InGa3PSb3 (P3m1)
functional: r²SCAN
remark: without LO-TO splitting
highest phonon wavenumber at q = 0 (without LO–TO splitting): 340 1/cm

33R-SiC, (11-20) biaxial strain, ε∥ = +1%, ε⊥ = 0
functional: r²SCAN
remark: without LO-TO splitting
highest phonon wavenumber at q = 0 (without LO–TO splitting): 943 1/cm
experiment: unstrained SiC (3C (zinc blende), F-43m): highest zone-centre phonon = 797.5 cm⁻¹ (292 K, FTIR reflectance)